Computed values

rhombohedral lead arsenide (Pb₄As₃) (space group R3̄m) / the Boltzmann equation for a metal (on r2SCAN's electron-phonon coupling, with PBEsol's spin-orbit correction) / electronic mean free path ℓ at room temperature from r²SCAN, with any spin–orbit coupling correction included: 5.2 nm / resistivity due to electron-phonon scattering at room temperature: 50.81 μΩ-cm / ρ(300 K) for 8 nm × 8 nm wire (r2SCAN, SOC-corrected where applicable): 63.3 μΩ-cm / r2SCAN Drude scattering time τ of electrons at room temperature, including any SOC correction: 6.9 fs / resistivity anisotropy ρ_max/ρ_min (r2SCAN, with any spin-orbit correction): 2.11 / lowest principal value of ρe-ph at room temperature from r2SCAN with any correction for spin-orbit interaction: 41.90 μΩ-cm
AlTi₂C MAX phase / phonons alone in r2SCAN, at 300 K / electronic mean free path ℓ at room temperature from r²SCAN, with any spin–orbit coupling correction included: 15.7 nm / resistivity due to electron-phonon scattering at room temperature: 11.14 μΩ-cm; vs measured: resistivity 36 μΩ cm (295 K)
Y6As5 (space group C2/m) / phonons alone in r2SCAN, at 300 K / electronic mean free path ℓ at room temperature from r²SCAN, with any spin–orbit coupling correction included: 15.6 nm / resistivity due to electron-phonon scattering at room temperature: 27.47 μΩ-cm
monoclinic yttrium nickel germanide (Y₃NiGe₃) (space group C2/m) / phonons alone in r2SCAN, at 300 K / electronic mean free path ℓ at room temperature from r²SCAN, with any spin–orbit coupling correction included: 3.5 nm / resistivity due to electron-phonon scattering at room temperature: 89.02 μΩ-cm
NiAs-type scandium monotelluride (space group P6₃/mmc) / the Boltzmann equation for a metal (on r2SCAN's electron-phonon coupling, with PBEsol's spin-orbit correction) / electronic mean free path ℓ at room temperature from r²SCAN, with any spin–orbit coupling correction included: 4.8 nm / ρph(300 K) from r2SCAN with any SOC correction: 43.59 μΩ-cm / ρ(300 K) for 8 nm × 8 nm wire (r2SCAN, SOC-corrected where applicable): 38.3 μΩ-cm / Drude transport lifetime τtr at room temperature: 11.5 fs / resistivity anisotropy ρ_max/ρ_min (r2SCAN, with any spin-orbit correction): 2.16 / lowest principal value of ρe-ph at room temperature from r2SCAN with any correction for spin-orbit interaction: 27.99 μΩ-cm
Ti2AlGe3 (space group Amm2) / phonons alone in r2SCAN, at 300 K / electronic mean free path ℓ at room temperature from r²SCAN, with any spin–orbit coupling correction included: 11.0 nm / ρph(300 K) from r2SCAN with any SOC correction: 23.28 μΩ-cm
tetragonal Sm₂Cu₂Cd intermetallic (space group P4/mbm) / phonons alone in r2SCAN, at 300 K / electronic mean free path ℓ at room temperature from r²SCAN, with any spin–orbit coupling correction included: 2.9 nm / ρph(300 K) from r2SCAN with any SOC correction: 50.51 μΩ-cm
hexagonal aluminum hafnium nitride (AlHf₃N₂) (space group P6₃/mmc) / the Boltzmann equation for a metal (on r2SCAN's electron-phonon coupling, with PBEsol's spin-orbit correction) / electronic mean free path ℓ at room temperature from r²SCAN, with any spin–orbit coupling correction included: 5.2 nm / ρph(300 K) from r2SCAN with any SOC correction: 54.30 μΩ-cm / ρ(300 K) for 8 nm × 8 nm wire (r2SCAN, SOC-corrected where applicable): 67.2 μΩ-cm / r2SCAN Drude scattering time τ of electrons at room temperature, including any SOC correction: 11.9 fs / resistivity anisotropy ρ_max/ρ_min: 1.41 / electrical resistivity due to phonon scattering at room temperature along the least resistive direction: 49.00 μΩ-cm
zeta-Ti₄N₃ / phonons alone in r2SCAN, at 300 K / electronic mean free path ℓ at room temperature from r²SCAN, with any spin–orbit coupling correction included: 3.7 nm / resistivity due to electron-phonon scattering at room temperature: 39.63 μΩ-cm
rhombohedral Zr₄CN₃ (space group R3̄m) / phonons alone in r2SCAN, at 300 K / electronic mean free path ℓ at room temperature from r²SCAN, with any spin–orbit coupling correction included: 5.9 nm / ρph(300 K) from r2SCAN with any SOC correction: 16.95 μΩ-cm
hexagonal titanium rhodium carbide (Ti₃RhC₂) (space group P6₃/mmc) / phonons alone in r2SCAN, at 300 K / electronic mean free path ℓ at room temperature from r²SCAN, with any spin–orbit coupling correction included: 10.1 nm / ρph(300 K) from r2SCAN with any SOC correction: 17.34 μΩ-cm
Cu3Au-type Ir₃Sc / the Boltzmann equation for a metal (on r2SCAN's electron-phonon coupling, with PBEsol's spin-orbit correction) / electronic mean free path ℓ at room temperature from r²SCAN, with any spin–orbit coupling correction included: 3.2 nm / ρph(300 K) from r2SCAN with any SOC correction: 27.49 μΩ-cm / ρ(300 K) for 8 nm × 8 nm wire (r2SCAN, SOC-corrected where applicable): 36.8 μΩ-cm / r2SCAN Drude scattering time τ of electrons at room temperature, including any SOC correction: 5.8 fs / resistivity anisotropy ρ_max/ρ_min (r2SCAN, with any spin-orbit correction): 1.00 / lowest principal value of ρe-ph at room temperature from r2SCAN with any correction for spin-orbit interaction: 27.49 μΩ-cm
ScCdIn2 (space group P4/mmm) / phonons alone in r2SCAN, at 300 K / electronic mean free path ℓ at room temperature from r²SCAN, with any spin–orbit coupling correction included: 17.0 nm / resistivity due to electron-phonon scattering at room temperature: 9.82 μΩ-cm
CaPt3Ge (space group P4mm) / the Boltzmann equation for a metal (on r2SCAN's electron-phonon coupling, with PBEsol's spin-orbit correction) / electronic mean free path ℓ at room temperature from r²SCAN, with any spin–orbit coupling correction included: 18.9 nm / resistivity due to electron-phonon scattering at room temperature: 12.13 μΩ-cm / ρ(300 K) for 8 nm × 8 nm wire (r2SCAN, SOC-corrected where applicable): 23.4 μΩ-cm / r2SCAN Drude scattering time τ of electrons at room temperature, including any SOC correction: 23.6 fs / resistivity anisotropy ρ_max/ρ_min (r2SCAN, with any spin-orbit correction): 1.62 / lowest principal value of ρe-ph at room temperature from r2SCAN with any correction for spin-orbit interaction: 9.03 μΩ-cm
orthorhombic TaNbMo intermetallic (space group Fmm2) / the Boltzmann equation for a metal (on r2SCAN's electron-phonon coupling, with PBEsol's spin-orbit correction) / electronic mean free path ℓ at room temperature from r²SCAN, with any spin–orbit coupling correction included: 6.8 nm / ρph(300 K) from r2SCAN with any SOC correction: 10.42 μΩ-cm / ρ(300 K) for 8 nm × 8 nm wire (r2SCAN, SOC-corrected where applicable): 15.2 μΩ-cm / r2SCAN Drude scattering time τ of electrons at room temperature, including any SOC correction: 8.3 fs / resistivity anisotropy ρ_max/ρ_min (r2SCAN, with any spin-orbit correction): 1.40 / lowest principal value of ρe-ph at room temperature from r2SCAN with any correction for spin-orbit interaction: 8.65 μΩ-cm
Ti5Ge3 (space group P63/mcm) / phonons alone in r2SCAN, at 300 K / electronic mean free path ℓ at room temperature from r²SCAN, with any spin–orbit coupling correction included: 4.4 nm / ρph(300 K) from r2SCAN with any SOC correction: 56.16 μΩ-cm